Compound & Symmetry & Functional & Volume [Å³/atom] & observed \\
\hline
Au3Be4 & R-3 & revTPSS & 12.1 & - \\
(BF3)(SOClF)(CF4)2 & P1 & r2SCAN+D4 & 15.1 & - \\
Cs2CoSnO4 & I-4 & r2SCAN+U & 19.6 & - \\
Ge3TeSe2 & P3m1 & r2SCAN+rVV10 & 24.2 & - \\
K4Ge4TaNb3O20 & P21 & r²SCAN & 15.6 & - \\
NbReSe4 & Pmma & HSE06+D3 & 19.2 & - \\
Os2TiAl & Fm-3m & r²SCAN & 14.1 & - \\
ThOsSe2S & Pnma & HSE06+D3 & 19.8 & - \\
Li2WO4 & C2/m & r2SCANh & 10.5 & Li2WO4 (C2/c): volume 10.36 Å³/atom (diffraction) \\
KCa3Nb4O12 & Im-3 & r²SCAN & 12.4 & - \\
NaTlS & Pnma & GGA-PBEsol & 24.0 & - \\
CoNi8 & I4/mmm & r²SCAN & 10.5 & - \\